Computed values

ZnCr2Se4 [Fd-3m]
functional: optB86b-vdW
formation energy from the elements: -0.57 eV atom⁻¹

TiNiSb [F-43m]
functional: OFR2
formation energy from the elements: -0.54 eV atom⁻¹

1T-PtS2 [P-3m1, trigonal]
functional: DFT (PBE)
remark: it relaxed far from the starting structure
formation energy from the elements: -0.37 eV atom⁻¹
experimental value: formation enthalpy -108.8 kJ/mol

NbNi3 [Pmmn, orthorhombic]
functional: HSEsol
formation energy from the elements: -0.27 eV atom⁻¹
experimental value: formation enthalpy -130 kJ/mol (give or take 0.049, by calorimetry)

Ti3GeC2 MAX phase
functional: SCAN
formation energy from the elements: -0.96 eV atom⁻¹

rutile SnO2
functional: revPBE+D3
formation energy from the elements: -1.64 eV atom⁻¹
experimental value: formation enthalpy -580.9 kJ/mol (298 K, Barin thermochemical tables)

LaV2Al20 [Fd-3m, cubic]
functional: HSEsol
formation energy from the elements: -0.25 eV atom⁻¹

GdPt [Pnma, orthorhombic]
functional: r2SCAN meta-GGA
formation energy from the elements: -1.27 eV atom⁻¹
experimental value: formation enthalpy -218.6 kJ/mol (powder, direct synthesis calorimetry)

Li2MoO3(TeO3) [P2_1/c, monoclinic]
functional: optB88-vdW
formation energy from the elements: -2.01 eV atom⁻¹

Bi3FeMo2O12 [C2/c]
functional: r2SCAN+rVV10, corrected for spin-orbit coupling
formation energy from the elements: -1.74 eV atom⁻¹

alpha-KNO3 [Pnma, orthorhombic]
functional: r2SCAN meta-GGA
formation energy from the elements: -1.06 eV atom⁻¹
experimental value: formation enthalpy -494.5 kJ/mol (298.15 K, National Bureau of Standards evaluation of thermochemical measurements)

Ta2NiS5 [Cmcm, orthorhombic]
functional: HSE06 hybrid DFT
formation energy from the elements: -1.05 eV atom⁻¹

α-Ta2C
functional: revPBE+D3
formation energy from the elements: -0.66 eV atom⁻¹
experimental value: formation enthalpy -208.4 kJ/mol (298.15 K)

MgCu2-type ScAl2
functional: PET-OMat (a learned potential that was trained on PBE), at its own relaxed structure and not DFT's
formation energy from the elements: -0.50 eV atom⁻¹
experimental value: formation enthalpy -141.6 kJ/mol, or -0.4892 eV/atom (reaction calorimetry)

zinc-blende InP [F-43m, cubic]
functional: optB86b-vdW
formation energy from the elements: -0.20 eV atom⁻¹
experimental value: formation enthalpy -88.7 kJ/mol (298 K)

Nb5Si3 [I4/mcm, tetragonal]
functional: HSEsol
formation energy from the elements: -0.85 eV atom⁻¹
experimental value: formation enthalpy -452.2 kJ/mol